tetragonal Fe<sub>9</sub>Zn [P4/mmm]; r2SCAN; crystallographic density D<sub>x</sub> 7.91 g/cm³; signed distance to the hull of all other phases (positive above) 16 meV per atom; cohesive energy 4.33 eV per atom; density of states at the Fermi level 0.64 per eV per atom
Ti2Mo2N5 [C2/m], (010) surface; r2SCAN; surface energy per unit area 1.27 J/m2
rhombohedral CsHf<sub>2</sub>Zr<sub>2</sub>N<sub>5</sub> [R-3m]; r²SCAN+rVV10, for its lowest face; WF 2.26 eV
monoclinic Zr<sub>4</sub>TiN [C2/m]; r2SCAN; net magnetic moment μ 0.00 μB per atom
hexagonal Hf<sub>2</sub>Sb [P6<sub>3</sub>/mmc]; r2SCAN; atomic volume 21.4 Å3/atom
SrMnSi [P4/nmm]; r²SCAN+rVV10; atomic volume 23.1 Å3/atom
orthorhombic Hf<sub>3</sub>GeN [Cmcm]; r2SCAN; net magnetic moment μ 0.00 μB per atom
orthorhombic MnFeCo<sub>2</sub>Si<sub>6</sub> [Immm]; r2SCAN; modulus of rigidity (G) 98 GPa; E-modulus 254 GPa
Na2Ba3HgAs2S2 [P-3m1], neutral S vacancy, S-rich; r2SCAN; formation energy 4.81 eV
LiCa3Zn(PO4)3 [Cc]; HSE06; calculated smallest direct gap 6.45 eV
hexagonal ZnWN<sub>2</sub> [P6<sub>3</sub>/mmc], interstitial H atom; the study of a defect (r²SCAN, against HSE06's band edges); E<sub>form</sub> (mid-gap Fermi level, growth conditions favoring the defect) 2.79 eV
orthorhombic K<sub>3</sub>TaTe<sub>4</sub> [Pnma]; r²SCAN+rVV10; crystallographic density D<sub>x</sub> 4.35 g/cm³; signed distance to the hull of all other phases (positive above) -64 meV per atom; cohesive energy 3.58 eV per atom
triclinic Ca<sub>16</sub>BiSi<sub>7</sub>O<sub>31</sub>F [P1]; PBE0; crystallographic density D<sub>x</sub> 3.28 g/cm³; signed distance to the hull of all other phases (positive above) 42 meV per atom
antiferroelectric orthorhombic PbHfO<sub>3</sub>, compare: mixture; RPBE; RPBE equilibrium volume 14.90 Å3/atom; RPBE formation energy -2.353 eV per atom [lab value: volume 14.12 Å³/atom (diffraction)]
ScPaS4 [C2/m]; rev-vdW-DF2; atomic volume 24.8 Å3/atom
cubic AlBr(100) surface [F-43m]; r2SCAN (remark: perhaps lowered by a distortion); surface energy per unit area 0.14 J/m2
cubic RaHfO<sub>3</sub> [Pm-3m]; derived from r²SCAN, and from the RPA on the lowest face (on RPBE's orbitals, with r²SCAN's relaxation); RPA-based ideal brittle fracture toughness K<sub>G</sub> 0.83 MPa √m
tetragonal MnRhPdGa(112) surface [I-4m2]; r2SCAN; vacuum work function 4.72 eV
TiVC [R-3m]; r2SCAN; crystallographic density D<sub>x</sub> 5.15 g/cm³; signed distance to the hull of all other phases (positive above) 94 meV per atom; cohesive energy 6.26 eV per atom; density of states at the Fermi level 0.57 per eV per atom
cubic RaNbO<sub>3</sub> [Pm-3m]; r²SCAN+rVV10; atomic volume 14.1 Å3/atom
rhombohedral Zr<sub>3</sub>C<sub>2</sub>Te [R3m]; r2SCAN; atomic volume 16.4 Å3/atom
orthorhombic SrHf<sub>4</sub>N<sub>6</sub> [Cmcm]; r²SCAN+rVV10; net magnetic moment μ 0.00 μB per atom
MgAl2Ge2 [P-3m1]; r2SCAN; E<sub>f</sub> -0.13 eV per atom
SbAs7O20 [P1]; r2SCAN; modulus of rigidity (G) 64 GPa; E-modulus 157 GPa
orthorhombic ZnGa<sub>2</sub>SiN<sub>4</sub> [Pmn2<sub>1</sub>]; a search for surface states (r²SCAN) (remark: may differ on a face or cut of like energy); calculated total in-gap energy width of surface states 0.52 eV; calculated extent of occupied surface states into the band gap 0.34 eV; calculated energy depth to which empty surface states extend into the bandgap 0.18 eV
6H-BN(11-20) surface; r²SCAN+rVV10; surface energy per unit area 3.10 J/m2
Ta3Ni2Si [Fd-3m]; r2SCAN; net magnetic moment μ 0.00 μB per atom
monoclinic Li<sub>2</sub>GaBS<sub>4</sub> [Pc]; r2SCAN; electron effective mass 1.04 m0
triclinic CsAlAs<sub>2</sub>SeS<sub>4</sub> [P1], Ge-on-As substitution; the study of a defect (r²SCAN, against HSE06's band edges, with one trapped carrier's self-interaction removed); dopant formation energy at mid-gap 0.92 eV
ZnTeO4 [P2/c]; HSE06; calculated bandgap energy 2.71 eV
cubic Eu<sub>2</sub>Hf<sub>2</sub>O<sub>7</sub> [Fd-3m]; HSE06; calculated smallest direct gap 3.02 eV; crystallographic density D<sub>x</sub> 8.74 g/cm³; signed distance to the hull of all other phases (positive above) -28 meV per atom
cubic LiPa<sub>3</sub>O<sub>8</sub> [Pm-3m]; r2SCAN; crystallographic density D<sub>x</sub> 9.13 g/cm³; signed distance to the hull of all other phases (positive above) -30 meV per atom; cohesive energy 7.32 eV per atom